1. HfNb3O8 [R-3m]: PBEsol V/N 10.2 Å³/atom
2. CsYHgSe3 [Cmcm], +0.75% uniaxial strain along [010]: PET-OMAD-S+D3(BJ) (machine-learned potential) V/N 28.4 Å³/atom; vs experiment: unstrained CsYHgSe3 (Cmcm): volume = 30.65 Å³/atom (153 K, diffraction)